Within HSE06@PBE, ordered Rb3Ga0.5Al0.5O3 (Cm, #8) (-2.4% (001) biaxial strain) is found to have a calculated minimum direct energy gap of 4.090 eV.
Within SCAN, ordered Hg0.5Cd0.5Se0.5Te0.5 (P2221, #17) is found to have a calculated VBM–CBM gap of 0.0 eV.
ordered CeTe0.5S0.5 (P4/mmm, #123) was studied in PET-OMat-S (machine-learned potential), where its lowest optical phonon frequency at Γ (imaginary shown as negative) equals 55.99 cm-1.
Within GGA-PBEsol, GaAl2N3 (Cmc21, #36) (+1.5% shear deformation between [010] and [100]) is found to have a reciprocal of the direction-averaged inverse hole effective mass of 0.689 mₑ, an E_strain of 0.886 meV atom⁻¹ and a shearing stress (τ) of 1.754 GPa.
Ca6SnGeO2 (P4/mmm) (+2.4% biaxial strain in the (001) plane) was studied in PBE+D3(BJ), where its E_strain equals 9.865 meV atom⁻¹ and its mean biaxial stress (tension positive) equals 3.017 GPa.
Ni4Al2BiSb (Pm) was studied in LDA, where its d_min(Ni–first shell) equals 2.379 Å and its longest center-to-vertex distance in the Ni coordination polyhedron equals 3.059 Å.
NbWTi2O8 (Cm) (+1% biaxial strain in the (001) plane) was studied in CHGNet 0.3.0 (machine-learned potential), where its V/N equals 14 Å³/atom.
Within PET-OMat-S (machine-learned potential), Sc2InAl2N5 (C2/m) (+1% biaxial strain in the (010) plane) is found to have a V/N of 11 Å³/atom.
Within GGA-PBEsol, ordered In0.75Al0.25As (Cm, #8) (-0.5% (001) biaxial strain) is found to have an E_strain of 0.509 meV atom⁻¹ and a mean biaxial stress (tension positive) of -0.501 GPa.
Within r²SCAN, Pb3GeSn2 (Imm2, #44) (+1.5% (010) biaxial strain) is found to have a V/N of 37 Å³/atom.
Measurements on unstrained ZnTe (F-43m) find a density of 5.51 g/cm³ (300 K). Measurements on unstrained ZnTe (hexagonal high-temperature form, P63mc) find a = 4.31, c = 7.09 Å (high-temperature form, above 430 C). hexagonal zinc telluride (P63mc, #186) (+0.5% (0001) biaxial strain) was studied in GGA-PBE, where its lattice parameter a equals 4.381 Å, its unit-cell parameter c equals 7.157 Å, its ρ_calc equals 5.386 g/cm³, its mean nearest-neighbor separation equals 2.683 Å, its d_min(Te–first shell) equals 2.683 Å and its longest center-to-vertex distance in the Te coordination polyhedron equals 2.683 Å.
Measurements on MoO3 (P21/c) find a volume of 13.18 Å³/atom (diffraction). Within LDA, beta′-molybdenum trioxide is found to have a V/N of 12 Å³/atom.
Pb3ZrHf2O9 (Pmm2, #25) was studied in SevenNet-l3i5 (machine-learned potential), where its V/N equals 15 Å³/atom.
B2SbAs (P-4m2, #115) was studied in PET-OMat-S (machine-learned potential), where its compression modulus equals 107 GPa.
A sheet of PtS2 (on the lattice of PtSe2) was studied in GGA-PBE, where its ionization potential (IP) equals 6.3 eV.
Ba2AgSb (Fm-3m, #225) (+3% (001) biaxial strain) was studied in PBE+D3 (remark: doubtful; without LO-TO splitting), where its highest-frequency Γ mode without LO–TO splitting equals 107 cm-1.
Cu2AuIn (F-43m, #216) (pressurized to 12 GPa) was studied in GGA-PBEsol, where its lowest optical phonon frequency at Γ (imaginary shown as negative) equals 128.3 cm-1.
Within r²SCAN, Rb2PtS2 (Immm) is found to have an effective mass of electrons of 0.75 mₑ.
ordered PtSi0.25Ge0.75 (R3, #146) (cell parameters taken from Ni4SiGe3) was studied in r2SCAN+rVV10, where its DOS(EF) equals 0.215 states/eV per atom.
NiSi (Pmmn) was studied in GGA-PBE, where its DOS within ~0.2 eV of EF equals 0.294 states/eV per atom and its Fermi-surface average of vF equals 5.735 10⁵ m/s.
ScIn2BN4 (P3m1) was studied in MACE-MPA-0 (machine-learned potential), where its V/N equals 13 Å³/atom.
Within GGA-PBE, CdHgS2 (P-4m2) (on the lattice of CdHgSe2) is found to have a lowest optical phonon frequency at Γ (imaginary shown as negative) of 38.10 cm-1.
Within PET-OMat-S+D3(BJ) (machine-learned potential), cubic cesium hexabromostannate is found to have a polycrystalline shear modulus in the Voigt-Reuss-Hill approximation of 5.56 GPa, a Hill-averaged Young's modulus of 14.36 GPa, a C11 of 16.25 GPa, a C12 of 9.03 GPa, a C44 of 7.44 GPa and an isotropic Poisson ratio (VRH) of 0.291.
MnFePtNi (Pmmm, #47) (+1.6% (010) biaxial strain) was studied in GGA-PBE, where its lattice parameter a equals 3.724 Å, its lattice parameter b equals 3.690 Å, its unit-cell parameter c equals 3.857 Å, its ρ_calc equals 11.42 g/cm³, its mean nearest-neighbor separation equals 2.621 Å and its d_min(Pt–first shell) equals 2.621 Å.
Within rev-vdW-DF2, CuPbO2 (P4mm, #99) is found to have a V/N of 15 Å³/atom.
Within PET-MAD-S 1.6 (machine-learned potential), WTiRu2O8 (P2/m, #10) (under uniaxial strain of +0.75% in the [001] direction) is found to have a V/N of 11 Å³/atom.
Rb2PtC2 (P-3m1) (on the lattice of K2PtC2) was studied in GGA-PBE, where its lowest optical phonon frequency at Γ (imaginary shown as negative) equals 43.75 cm-1.
TiNbN2 (Pmm2, #25) was studied in SevenNet-l3i5 (machine-learned potential), where its lowest optical phonon frequency at Γ (imaginary shown as negative) equals 167.2 cm-1.
In experiments on Ni2In (P63/mmc), the volume is 12.97 Å³/atom (diffraction). hexagonal Ni2In (P63/mmc) was studied in GGA-PBEsol, where its V/N equals 13 Å³/atom.
CoAg (R-3m, #166) was studied in GGA-PBE, where its formation enthalpy equals 0.4 eV atom⁻¹.
Within GGA-PBEsol, Y2MoN2O2 (P-6m2, #187) is found to have a net spin moment of 0.1 μB per atom.
Sn3P2 (Pn-3m, #224) was studied in MACE-MPA-0 (machine-learned potential), where its formation enthalpy equals 0.3 eV atom⁻¹.